{"compound": "B₄SnTa₄", "space_group": "Immm, orthorhombic", "method": "r2SCAN meta-GGA", "bulk modulus B0 [GPa]": 198}
{"compound": "1T-GeS₂", "space_group": "P-3m1, trigonal", "method": "r2SCAN+D4", "volume [A^3/atom]": 19.9, "observed": "GeS2 (I-42d): volume 22.88 Å³/atom (diffraction)"}
{"compound": "BLi₂NaO₃", "space_group": "P2₁/m, monoclinic", "method": "HSE06 hybrid DFT", "theoretical minimum direct band gap [eV]": 6.59}
{"compound": "CuNaO₂", "space_group": "C2/m, monoclinic", "method": "r2SCAN+U+rVV10", "calculated density [g cm⁻³]": 4.45, "energy relative to competing phases [meV/atom]": -63}
{"compound": "AlCrO₆V₂", "space_group": "R3, rhombohedral", "method": "HSE06 hybrid DFT", "theoretical band gap [eV]": 2.55}
{"compound": "TiNi2Hg3", "space_group": "Fd-3m", "method": "r2SCAN meta-GGA", "enthalpy of formation [eV per atom]": -0.07}
{"compound": "LiPd₂Sc₃", "space_group": "Fd-3m, cubic", "method": "r2SCAN meta-GGA", "enthalpy of formation [eV per atom]": -0.59}
{"compound": "HgZn6O7", "space_group": "C2", "method": "r2SCAN+rVV10", "volume [A^3/atom]": 12.3}